DFT results

r2SCAN+U run on NiPdF4 (I41/a) finished: net moment = 0.00 μB/atom
vdW-DF3-opt2 run on beta-SnSe finished: net moment = 0.00 μB/atom
derived from r2SCAN and from AFQMC on cohesion (with the RPA's size correction) run on BeCN2 (P2_1/c) finished: cohesive energy by AFQMC per volume = 0.764 eV/Å³
PBEsol run on TiCrMnC(1 1 0) surface (P4/nmm) finished: work function = 4.68 eV
r2SCAN run on Fe2MnAl (P4/mmm) finished: volume = 12.6 Å³/atom
r2SCAN run on ScTa3N6 (Ia-3) finished: volume = 11.7 Å³/atom
r2SCAN+U run on LaMnO3 (P6_3cm) finished: volume = 14.3 Å³/atom; vs observed: LaMnO3 (Pnma): volume 12.24 Å³/atom (diffraction)
r2SCAN+U run on Sr2MoO4 (Pccn) finished: bulk modulus = 132 GPa
r2SCAN run on MnNi2(1 0 3) surface (I4/mmm) finished: work function = 4.86 eV
r2SCAN run on ScOsO4 (P-42_1m) finished: largest altermagnetic splitting = 0.45 eV, mean altermagnetic splitting = 0.109 eV, lead of the best altermagnetic order over the best other = 1.7 meV per magnetic atom
r2SCAN run on YScZrO5 (P-1) finished: energy of formation = -3.82 eV/atom
r2SCAN run on CuCdO2 (I4_1/a) finished: calculated least direct gap = 0.70 eV
r2SCAN+U run on Cu3MgFe8O16 (P-4m2) finished: density = 5.09 g/cm³, energy above competing phases = 81 meV/atom
r2SCAN+rVV10 run on Li2MgAs2 (C2/m) finished: volume = 17.3 Å³/atom
r2SCAN+U run on Ni3Fe2O6 (C2/m) finished: density = 5.84 g/cm³, energy above competing phases = 72 meV/atom
r2SCAN run on Sc3Sn4B (P1) finished: density = 6.13 g/cm³, energy above competing phases = 86 meV/atom, cohesive energy = 4.44 eV/atom, states at Fermi level = 0.46 per eV per atom
the RPA on formation and cohesion (on r2SCAN's orbitals) run on Li2CaC4 (Pnma) finished: formation energy by the RPA = -0.12 eV per atom, cohesive energy by the RPA = 4.81 eV per atom
PBEsol run on Co2PdS4 (Imma) finished: bulk modulus = 146 GPa
PBEsol run on ScCoPdSn(1 1 2) surface (P4/nmm) finished: surface energy = 1.41 J/m2
r2SCAN+rVV10 with the RPA's correction run on MgPdTe (F-43m), neutral missing palladium atom finished: energy of a vacancy of Pd with the RPA's correction = 0.44 eV
r2SCAN run on CaSiO2 (P-1) finished: energy of formation = -2.81 eV/atom
r2SCAN+rVV10 run on BiGeTe3 (P-31m) finished: shear modulus = 13 GPa, Young's modulus = 33 GPa
r2SCAN+rVV10 run on CrZrSe3F (Pnma) (remark: the magnetic order is undecided) finished: net moment = 0.00 μB/atom
r2SCAN run on Mn4N3 (I4/mmm) finished: net moment = 0.11 μB/atom
r2SCAN run on ZnGa2S4(1 1 1) surface (Fd-3m) finished: ionization energy = 5.98 eV
r2SCAN run on Be15Al4O21(11-20) surface (P31m) finished: surface energy = 1.53 J/m2
r2SCAN run on SrW5Si3 (Pmma) finished: energy of formation = -0.16 eV/atom
r2SCAN run on K2NiP (Cmcm) (remark: the magnetic order is undecided) finished: largest atomic moment = 0.75 μB, size of the spin polarisation at Fermi level = 100 %
r2SCAN run on NiCoSeS3 (P21) finished: volume = 15.4 Å³/atom
r2SCAN+rVV10 run on Be3Bi2P4 (P1) finished: volume = 19.9 Å³/atom
r2SCAN+rVV10 run on CrHfNSe2 (C2/m) finished: volume = 17.4 Å³/atom
r2SCAN+rVV10 run on Cu4CrSe5 (R-3m) finished: energy of formation = -0.34 eV/atom